Task: estimate the r2SCANh result for tetragonal perovskite PbTiO₃.
Answer: total magnetic moment per atom 0.00 μB per atom

Q: What does hybrid DFT (HSE06) give for PbPtF₆ (R-3m, rhombohedral)?
A: The theoretical band gap Eg is 3.81 eV.

Q: What does r2SCAN+U give for hollandite-type MnO₂?
A: The bulk modulus B0 is 139 GPa.
Measurements on MnO2 (pyrolusite, P42/mnm) find a bulk modulus of 260 GPa (isothermal).

Q: What does DFT (r2SCAN) give for FeF₃ (Cmcm, orthorhombic)?
A: The atomic volume is 13.5 Å³/atom.
In the lab, FeF3 (R-3c) shows a volume of 12.98 Å³/atom (diffraction).

Q: What does r2SCAN+rVV10 give for CsTaS3 (Pnma)?
A: The ΔHf is -1.37 eV atom⁻¹.

Task: estimate the hybrid DFT (HSE06) result for BeSiO₃ (Ibam, orthorhombic).
Answer: total magnetic moment per atom 0.00 μB per atom

Q: What does DFT (PBE) give for Li₃Al (P6₃/mmc, hexagonal)?
A: The ΔHf is -0.06 eV atom⁻¹.

Q: What does DFT (r2SCAN) give for VIrB (Pnma)?
A: The total magnetic moment per atom is 0.00 μB per atom.

Task: estimate the r2SCAN+U+rVV10 result for SrMn₂O₄ (P-1, triclinic).
Answer: max. atomic moment 3.30 μB, saturation magnetisation μ_0M_s 0.00 T and energy of the lowest non-ferromagnetic order relative to the ferromagnetic state -54 meV per magnetic atom

Q: What does DFT (PBE) give for MoFe₄Si₃ (Im-3m, cubic)?
A: The max. atomic moment is 0.76 μB, the saturation magnetisation μ_0M_s is 0.00 T, the absolute value of the spin polarization at EF is 0.0 % and the energy of the lowest non-ferromagnetic order relative to the ferromagnetic state is -11 meV per magnetic atom.

Q: What does DFT (r2SCAN) give for hexagonal HfB₂?
A: The density is 11.21 g/cm3, the cohesive energy is 7.32 eV atom⁻¹ and the density of states at the Fermi level is 0.09 per eV per atom.
Experiment gives HfB2 (P6/mmm) a density of 11.2 g/cm³ (ceramic, bulk density) and a cohesive energy of 494 kcal/mol (derived from formation enthalpy at 298 K).

Task: estimate the DFT (r2SCAN) result for Sc₂Zr₂CuP₄ (P-6m2, hexagonal).
Answer: density 4.83 g/cm3, energy relative to competing phases 28 meV per atom, cohesive energy 5.51 eV atom⁻¹ and density of states at the Fermi level 0.32 per eV per atom